{"compound": "SrAl3Si", "space_group": "I4mm", "method": "MS-PBEl", "density of states N(E) averaged over approximately EF ± 0.4 eV [states/eV per atom]": 0.371}
{"compound": "V5Pt4Ni", "space_group": "P4/mmm", "method": "GGA-PBEsol", "mean atomic volume [Å^3/atom]": 13.4}
{"compound": "ZnNiPt₂", "space_group": "I4/mmm", "system": "(100) slab, 7.8 Å slab", "method": "TM", "density of states N(E) averaged over approximately EF ± 0.2 eV [states/eV per atom]": 0.870, "spin polarization around the Fermi energy [%]": -42.03, "largest atomic spin magnetic moment [Bohr magnetons]": 0.876}
{"compound": "ZnAs2", "space_group": "Pna21", "method": "GGA-PBEsol", "reciprocal of the direction-averaged inverse hole effective mass [mₑ]": 0.420, "median photon energy hν for optical transitions [eV]": 3.369, "experimental value": "ZnAs2 (P21/c): hole mass 0.89 m_e (analysis of exciton-polariton optical spectra)"}
{"compound": "NiAu2In", "space_group": "P4/mmm", "system": "neutral Ni vacancy, 32-atom cell", "method": "GGA-PBEsol", "density of states N(E) averaged over approximately EF ± 0.4 eV [states/eV per atom]": 0.453}
{"compound": "GaIn₂Zn₉Ca₃", "space_group": "Fmm2", "method": "r²SCAN", "density ρ [g/cm³]": 5.558, "average nearest-neighbor distance [angstrom]": 2.661, "lattice parameter a [angstrom]": 6.162, "unit-cell edge length b [angstrom]": 18.17, "unit cell dimension c [angstrom]": 10.76, "Ga–neighbour distance averaged over the 5 closest atoms [angstrom]": 2.537}
{"compound": "Ni₄Ti₃As₄", "space_group": "I4̄2m", "system": "neutral titanium monovacancy (site 2 of 2), calculated in a cell of 33 atoms", "method": "HSE06", "remark": "doubtful: a missing or small moment may come from starting with too little spin, or none", "computed largest eigenvalue gap in the neighborhood of the Fermi level [eV]": 0.267, "computed energy gap between occupied and unoccupied states [eV]": 0.000}
{"compound": "Ta3B2", "space_group": "P4/mbm", "system": "Zn substituting for Ta (6-fold site), 1 in 18", "method": "r²SCAN", "density of states N(E) averaged over approximately EF ± 0.4 eV [states/eV per atom]": 0.307}